First-principles data

PBEsol gives Co<sub>3</sub>Rh<sub>3</sub>MoTi (space group P4mm, tetragonal) (+1.6% biaxial strain in the (001) plane) an ε<sub>zz</sub> (z normal to the (001) plane) of -1.537 %.

MS2 gives a sheet of GaN a computed bandgap energy of 2.54 eV.

PBEsol gives Ag2CuPb (space group P-6m2) (at 4 GPa) a volume of 17.7 Å^3/atom.

PBE predicts that Zr<sub>2</sub>LaNaO<sub>6</sub> (space group Fm-3m, cubic) has an enthalpy of formation of -3.08 eV per atom.

AM05 gives NaCl-type tin selenide a longitudinal wave velocity of the polycrystalline aggregate of 3.938 km s⁻¹, a S-wave velocity of the polycrystalline material of 2.273 km s⁻¹ and a θ<sub>D</sub> from elastic constants of 252.4 K. In the lab, SnSe (Pnma) shows a longitudinal speed of sound of 2.73 km/s (ultrasonic pulse echo) and a transverse speed of sound of 1250 m/s (ultrasonic pulse echo). In the lab, SnSe (orthorhombic Pnma) shows a Debye temperature of 206 K (single crystal, calorimetric, heat capacity).

PBEsol gives Zn<sub>3</sub>PBi (space group Pmm2, orthorhombic) a density of states within about 0.2 eV of the Fermi energy of 0.248 states/eV per atom.

SevenNet-0+D3(BJ) (machine-learned potential) predicts that BaSbCl (space group Cc, monoclinic) (+1.5% uniaxial strain along [010], other dimensions held) (remark: doubtful: it relaxed to a cell whose proportions differ from the given one's by over 8%) has a softest optical mode frequency at q = 0 (negative if unstable) of 32.13 cm-1.

LDA gives WC (space group P63mc) (+2.4% biaxial strain in the (0001) plane) an ε<sub>zz</sub> (z normal to the (0001) plane) of -1.753 %.

PBEsol predicts that Al<sub>3</sub>PAs<sub>2</sub> (space group P3m1, trigonal) (at 2 GPa) has a volume strain ε<sub>V</sub> of -2.439 %.

PBEsol predicts that Mg3PAs (space group Cmme) (-1% biaxial strain in the (100) plane) has a computed minimum direct band gap of 0.789 eV.

PBE gives AlSc<sub>2</sub>YN<sub>4</sub> (space group P1, triclinic) a computed minimum direct band gap of 0.564 eV.

PBE predicts that Zr2MnCoSe2 (space group R3m) has a lattice parameter along the a axis of 4.160 Å, a lattice constant c of 20.20 Å, a calculated density of 7.474 g/cm^3, a mean distance to the closest neighbouring atom of 2.512 Å, a shortest Zr–neighbor distance in the first coordination shell of 2.479 Å and a maximum distance from Zr to its first-shell neighbors of 2.910 Å.